Computed values

Within r²SCAN+U+rVV10, the nickel niobium fluoride NiNbF8 (P1, No. 1) is found to have a heat of formation of -2.73 eV/atom. the titanium ruthenium gallium germanide Ti3RuGa2Ge3 (P21/c, No. 14) was studied in DFT-r2SCAN, where its heat of formation equals -0.53 eV/atom. Within DFT-r2SCAN, Rh3V2O10 (P42/mnm) is found to have a calculated bandgap energy of 0.00 eV. Within r²SCAN+rVV10, the molybdenum manganese aluminum arsenide MoMn3AlAs4 (Cm, No. 8) is found to have a V/N of 17.6 A^3/atom. intermetallic Co5Ga8 (I-43m, No. 217) was studied in DFT (LDA), where its mass per unit volume equals 9.05 g/cm^3, its formation energy with respect to competing phases equals 158 meV/atom and its total density of states (TDOS) at EF equals 0.70 per eV per atom. ZnMgGe2As3P (P1, No. 1) was studied in r²SCAN+rVV10, where its mass per unit volume equals 4.49 g/cm^3, its formation energy with respect to competing phases equals 24 meV/atom and its E_coh per atom equals 3.32 eV/atom. Within DFT-r2SCAN, Ge3WN6 (P3m1, No. 156) is found to have a mass per unit volume of 7.45 g/cm^3, a formation energy with respect to competing phases of 108 meV/atom and an E_coh per atom of 4.98 eV/atom. the nickel gallium arsenide Ni3Ga2As (P-6m2, No. 187) was studied in DFT-r2SCAN, where its elastic shear modulus equals 64 GPa and its Young's modulus equals 167 GPa. the barium tin germanide Ba3Sn4Ge2 (Pnma, No. 62) was studied in DFT-r2SCAN, where its heat of formation equals -0.61 eV/atom. Within DFT-r2SCAN, intermetallic Sc3In (Pm-3m, No. 221) is found to have a V/N of 23.2 A^3/atom. Experimentally, Sc3In (P63/mmc) has a volume of 23.13 Å³/atom (diffraction). Mg11V5O16 (R-3m) was studied in r²SCAN+U, where its heat of formation equals -2.76 eV/atom. PdCu2Sb2 (Pmn21) was studied in r²SCAN+rVV10, where its net magnetization equals 0.00 μB/atom. Within DFT-r2SCAN, Mg19SbC2ON7S2 (P63/mmc, No. 194) is found to have a mass per unit volume of 2.84 g/cm^3, a formation energy with respect to competing phases of 73 meV/atom and an E_coh per atom of 3.77 eV/atom. Within r²SCAN+U, the calcium nickel oxide Ca4NiO5 (P-3m1, No. 164) is found to have a highest magnetic moment on any atom of 1.70 μB, a magnetisation μ0M of 0.00 T and a lowest energy among non-FM spin configurations, referenced to FM of -66 meV per magnetic atom. GaSc2FeCoO7 (Pmma, No. 51) was studied in r²SCAN+U, where its heat of formation equals -2.65 eV/atom. Within DFT-r2SCAN, TiGeRuO6 (P21/c) is found to have a highest magnetic moment on any atom of 1.02 μB, a magnetisation μ0M of 0.00 T and a lowest energy among non-FM spin configurations, referenced to FM of -113 meV per magnetic atom. The (110) surface of Al2SbAs (I-42d) was studied in DFT-r2SCAN, where its surface energy σ equals 0.73 J m⁻². Within DFT-r2SCAN, Sb2SiS6 (Fdd2, No. 43) is found to have a heat of formation of -0.42 eV/atom. Ba2ZnPdO4 (C2/c) was studied in DFT-HSE06, where its calculated bandgap energy equals 2.76 eV. Within DFT-r2SCAN, CrNi2Ir (P4/mmm) is found to have a mass per unit volume of 12.53 g/cm^3, a formation energy with respect to competing phases of 51 meV/atom, an E_coh per atom of 5.05 eV/atom and a total density of states (TDOS) at EF of 1.00 per eV per atom. Within G0W0 from r²SCAN, before the exciton, SrSiF6 (R-3) is found to have a calculated QP gap Eg (G₀W₀, no e–h interaction) of 12.78 eV. Within r²SCAN+rVV10, chalcopyrite InAgS2 is found to have a relative energy of the α-NaFeO2-type phase of 5 meV/atom. TiFe3O5F3 (Pm, No. 6) was studied in r²SCAN+U, where its heat of formation equals -2.40 eV/atom. SrMgO (P4/nmm) (no spin) was studied in DFT-r2SCAN, where its mass per unit volume equals 2.84 g/cm^3, its E_coh per atom equals 3.95 eV/atom and its total density of states (TDOS) at EF equals 0.497 per eV per atom.